First-principles data

Within r²SCAN+U, Cs2V2HF5 (space group Cmcm) is found to have a site magnetic moment (max.) of 2.04 Bohr magnetons, a J_s of 0.00 T and an E(lowest non-FM order) − E(FM) of -98 meV per magnetic atom.
Within r²SCAN+rVV10, rhombohedral MnBi2Se4 is found to have a site magnetic moment (max.) of 4.44 Bohr magnetons, a J_s of 0.00 T and an E(lowest non-FM order) − E(FM) of -1 meV per magnetic atom. Experimentally, MnBi2Se4 (C2/m) has an ordered moment of 3.45 μB (single crystal, for Mn, 4.2 K, single-crystal neutron diffraction).
Within r²SCAN+rVV10, NpCs2Br6 (space group Fm-3m) is found to have a site magnetic moment (max.) of 2.96 Bohr magnetons, a J_s of 0.00 T and an E(lowest non-FM order) − E(FM) of -1 meV per magnetic atom.
Within r²SCAN+rVV10, MnRb4SeCl4 (space group P3m1) is found to have a site magnetic moment (max.) of 4.31 Bohr magnetons, a J_s of 0.00 T and an E(lowest non-FM order) − E(FM) of -67 meV per magnetic atom.
Fe2CuLiS4 (space group Pc) was studied in r2SCAN meta-GGA, where its site magnetic moment (max.) equals 3.40 Bohr magnetons, its J_s equals 0.00 T and its E(lowest non-FM order) − E(FM) equals -471.6 meV per magnetic atom.
Within GGA-PBE, Bi4U3Li4 (space group P-3m1) is found to have a site magnetic moment (max.) of 2.86 Bohr magnetons, a J_s of 0.00 T, a magnitude of the spin polarisation of the Fermi-level density of states of 0.0 % and an E(lowest non-FM order) − E(FM) of 0.0 meV per magnetic atom.
Within r²SCAN+U, FeLu2Na2O5 (space group P1) is found to have a site magnetic moment (max.) of 3.28 Bohr magnetons.
MoAlSCl4 (space group P4/n) was studied in r²SCAN+U+rVV10, where its site magnetic moment (max.) equals 1.77 Bohr magnetons, its J_s equals 0.00 T and its E(lowest non-FM order) − E(FM) equals -287 meV per magnetic atom.